First-principles data

GeBi$_4$Te$_7$ (space group #164), Se substitutional on Te (site 3 of 4), sublattice concentration 1/21
functional: r2SCAN+rVV10
calculated maximum gap around the Fermi energy: 0.725 eV
calculated occupied-unoccupied gap: 0.725 eV
measured: undoped GeBi4Te7 (P-3m1): band gap = 0.22 eV (0 K)

Ga4AlP3As2 (space group Cm), Te substituting for As (next to 4 Ga), 1 in 6
functional: HSE06
calculated maximum gap around the Fermi energy: 2.074 eV
calculated occupied-unoccupied gap: 0.000 eV

Al$_2$CO (space group #122), F substitutional on O, sublattice concentration 1/8
functional: HSE06
calculated maximum gap around the Fermi energy: 2.431 eV
calculated occupied-unoccupied gap: 0.000 eV

gamma-H$_4$NI, Br substitutional on I, sublattice concentration 1/8
functional: rVV10
calculated maximum gap around the Fermi energy: 3.343 eV
calculated occupied-unoccupied gap: 3.343 eV

tetradymite-type Sb$_2$SeTe$_2$ (space group #166)
functional: r2SCANh
remark: doubtful
calculated maximum gap around the Fermi energy: 0.538 eV
calculated occupied-unoccupied gap: 0.538 eV
measured: band gap = 0.34 eV (296 K, optical transmission)

In2TeSe (space group Cm), Sb substituting for Se, 1 in 9
functional: HSE06+D3(BJ)
calculated maximum gap around the Fermi energy: 0.664 eV
calculated occupied-unoccupied gap: 0.000 eV

K$_2$HN$_3$C$_3$O$_3$ (space group #63), Si substitutional on C (site 2 of 2), sublattice concentration 1/6
functional: HSE06
calculated maximum gap around the Fermi energy: 5.605 eV
calculated occupied-unoccupied gap: 5.605 eV
measured: undoped K2HN3C3O3 (Cmcm): optical gap = 4.94 eV (UV absorption cut-off edge)

VCrP$_2$O$_8$F$_2$ (space group #2), neutral Cr-on-P antisite, 28 atoms/cell
functional: HSE06
calculated maximum gap around the Fermi energy: 2.035 eV
calculated occupied-unoccupied gap: 2.035 eV
net spin magnetic moment per cell: 7 Bohr magnetons
largest atomic spin magnetic moment: 2.552 Bohr magnetons

Sc2CF2 (space group P-3m1), Si substituting for C, 8.33% Si
functional: HSE06+D3
calculated maximum gap around the Fermi energy: 1.342 eV
calculated occupied-unoccupied gap: 1.342 eV

Pb$_2$BaF$_5$I (space group #129), Sn substitutional on Pb (4-fold site), sublattice concentration 1/8
functional: HSE06
calculated maximum gap around the Fermi energy: 3.640 eV
calculated occupied-unoccupied gap: 3.640 eV

Ga$_2$HgS$_2$Se$_2$ (space group #1)
functional: LDA
calculated maximum gap around the Fermi energy: 1.084 eV
calculated occupied-unoccupied gap: 1.084 eV

HPbOI (space group #12), neutral H vacancy defect, 32 atoms/cell
functional: HSE06
calculated maximum gap around the Fermi energy: 2.860 eV
calculated occupied-unoccupied gap: 0.000 eV

Al$_2$Ga$_2$TeSe$_3$ (space group #156), neutral Al vacancy defect (site 2 of 4), 48 atoms/cell
functional: rev-vdW-DF2
calculated maximum gap around the Fermi energy: 0.488 eV
calculated occupied-unoccupied gap: 0.000 eV

stannite SnCdCu$_2$S$_4$, Ag substitutional on Cu, sublattice concentration 1/8
functional: HSE06
remark: doubtful
calculated maximum gap around the Fermi energy: 1.123 eV
measured: undoped SnCdCu2S4 (tetragonal, I-42m): band gap = 1.38 eV

MgCdZn3Te5 (space group Imm2), Br substituting for Te (site 4 of 5), 10% Br
functional: vdW-DF-C09
calculated maximum gap around the Fermi energy: 1.044 eV
calculated occupied-unoccupied gap: 0.000 eV

MoNa$_5$NO$_4$ (space group #63), Ge substitutional on N, sublattice concentration 1/4
functional: B3PW91
remark: doubtful: the run may have ended in a false, metastable or unconverged electronic or spin state
calculated maximum gap around the Fermi energy: 1.152 eV
calculated occupied-unoccupied gap: 0.000 eV

ScGeTaO$_6$ (space group #102), Ca substitutional on Sc, sublattice concentration 1/4
functional: HSE06
calculated maximum gap around the Fermi energy: 3.949 eV
calculated occupied-unoccupied gap: 0.000 eV

BeZnSeTe (space group Pmm2), neutral Be-on-Te antisite, 32-atom cell
functional: HSE06
calculated maximum gap around the Fermi energy: 1.681 eV
calculated occupied-unoccupied gap: 1.681 eV

Rb2SiS3 (space group C2/m)
functional: HSE06
calculated maximum gap around the Fermi energy: 3.929 eV
calculated occupied-unoccupied gap: 3.929 eV

GaSc$_3$O$_6$ (space group #148), Pb substitutional on Sc, sublattice concentration 1/12
functional: LDA
calculated maximum gap around the Fermi energy: 2.071 eV
calculated occupied-unoccupied gap: 0.000 eV

Bi3NbO7 (space group C2221)
functional: HISS
calculated maximum gap around the Fermi energy: 3.538 eV
calculated occupied-unoccupied gap: 3.538 eV

sodalite-type Mg$_4$P$_6$N$_{12}$S, Sb substitutional on Mg, sublattice concentration 1/8
functional: LDA
calculated maximum gap around the Fermi energy: 1.808 eV
calculated occupied-unoccupied gap: 0.000 eV

La3Mn2Sb3O14 (space group R-3m), Cu substituting for Mn (8-fold site), 1 in 4
functional: CAM-B3LYP
remark: doubtful
calculated maximum gap around the Fermi energy: 3.399 eV

Sn$_2$OF$_5$ (space group #12), S substitutional on O, sublattice concentration 1/4
functional: RS-DDH
calculated maximum gap around the Fermi energy: 4.819 eV
calculated occupied-unoccupied gap: 4.819 eV

SnZnSb$_2$ (space group #122), vanadium substitutional on Sn, 25% V doping
functional: HSE06
remark: doubtful: the moment doesn't fit the electron count, so bands are partly filled on this k-mesh
calculated maximum gap around the Fermi energy: 0.739 eV
calculated occupied-unoccupied gap: 0.000 eV
net spin magnetic moment per cell: 2 Bohr magnetons
largest atomic spin magnetic moment: 2.248 Bohr magnetons
measured: undoped SnZnSb2 (I-42d): band gap = 0.4 eV

SnGa$_2$MgO$_6$ (space group #164)
functional: DD-r2SCANH
calculated maximum gap around the Fermi energy: 2.933 eV
calculated occupied-unoccupied gap: 2.933 eV

MgB$_2$S$_4$ (space group #87), neutral Mg vacancy defect, 56 atoms/cell
functional: HSE06
remark: doubtful: the moment doesn't fit the electron count, so bands are partly filled on this k-mesh
calculated maximum gap around the Fermi energy: 2.586 eV
calculated occupied-unoccupied gap: 0.000 eV
net spin magnetic moment per cell: 1.25 Bohr magnetons
largest atomic spin magnetic moment: 0.143 Bohr magnetons

ordered AlP$_{0.2}$Sb$_{0.8}$ (space group #8)
functional: LDA
calculated maximum gap around the Fermi energy: 0.683 eV
calculated occupied-unoccupied gap: 0.683 eV

TiGeO$_4$ (space group #13), Sb substitutional on Ti, sublattice concentration 1/4
functional: LDA
calculated maximum gap around the Fermi energy: 2.472 eV
calculated occupied-unoccupied gap: 0.000 eV

RhSbSe (space group #198), Sn substitutional on Sb, sublattice concentration 1/16
functional: HSE06
calculated maximum gap around the Fermi energy: 1.063 eV
calculated occupied-unoccupied gap: 0.000 eV

wurtz-stannite CdAg$_2$GeS$_4$
functional: r²SCAN
calculated maximum gap around the Fermi energy: 1.076 eV
calculated occupied-unoccupied gap: 1.076 eV
measured: CdAg2GeS4 (Pna21): band gap = 2.32 eV (UV/vis/NIR diffuse reflectance)

ordered In$_{0.125}$Ga$_{0.875}$Sb (space group #42), Al substitutional on Ga (site 3 of 3), 7.14% Al doping
functional: TPSSh
remark: doubtful: differences from other cells or methods may come from unequal k-meshes, smearings or other settings
calculated maximum gap around the Fermi energy: 0.549 eV
calculated occupied-unoccupied gap: 0.549 eV